Task: estimate the PBE+D3(BJ) result for HfSnS2Se2 (#6).
Answer: a-axis length 5.969 Å, cell length b 3.676 Å, cell parameter along the c axis 6.538 Å, calculated density 6.011 g/cm³, mean nearest-neighbour distance 2.579 Å and angle between the a and c axes of the conventional cell 91.13 deg

Task: estimate the PBEsol result for L12 AuCu3 (#221).
Answer: a-axis length 3.713 Å, calculated density 12.57 g/cm³ and mean nearest-neighbour distance 2.626 Å
When AuCu3 (Pm-3m) is measured, a = 3.749 Å (simple cubic, cP4).

Task: estimate the PBE result for ordered SnS0.4Se0.2Te0.4 (#107).
Answer: a-axis length 4.334 Å, cell parameter along the c axis 31.65 Å, calculated density 5.540 g/cm³, mean nearest-neighbour distance 2.842 Å, minimum distance from Te to its nearest neighbors 3.034 Å and maximum distance from Te to its first-shell neighbors 3.494 Å

Task: estimate the PBE result for TmFe6Sn6 (#191).
Answer: a-axis length 5.408 Å and cell parameter along the c axis 8.932 Å

Q: What does PBE+D3(BJ) give for monoclinic molybdenum ditelluride ((001) in-plane biaxial strain of +3%)?
A: The a-axis length is 6.525 Å, the cell length b is 3.574 Å, the cell parameter along the c axis is 12.92 Å, the calculated density is 7.758 g/cm³, the mean nearest-neighbour distance is 2.735 Å and the minimum distance from Te to its nearest neighbors is 2.697 Å.
Measurements on MoTe2 (1T' monoclinic, P21/m) find a = 6.339, b = 3.466, c = 13.844 Å (X-ray diffraction, on the paper's own axes). Measurements on unstrained MoTe2 (β, monoclinic, P21/m) find a density of 7.67 g/cm³.

Q: What does PBE give for NdLaAl2Si2 (#44)?
A: The a-axis length is 4.277 Å, the cell length b is 4.283 Å, the cell parameter along the c axis is 14.67 Å, the calculated density is 4.861 g/cm³ and the mean nearest-neighbour distance is 2.709 Å.

Q: What does PBEsol give for manganese telluride (#63) (under uniaxial strain of -1.2% in the [010] direction)?
A: The a-axis length is 3.904 Å, the cell length b is 7.302 Å, the cell parameter along the c axis is 5.800 Å, the calculated density is 7.332 g/cm³, the mean nearest-neighbour distance is 2.732 Å and the minimum distance from Te to its nearest neighbors is 2.732 Å.
In the lab, unstrained MnTe (hexagonal, P63/mmc) shows a density of 6 g/cm³ (298 K).

Task: estimate the PBEsol result for La2NiSiS6 (#123) (at 10 GPa).
Answer: a-axis length 4.409 Å, cell parameter along the c axis 8.774 Å, calculated density 5.423 g/cm³, mean nearest-neighbour distance 2.364 Å, minimum distance from S to its nearest neighbors 2.190 Å and maximum distance from S to its first-shell neighbors 2.204 Å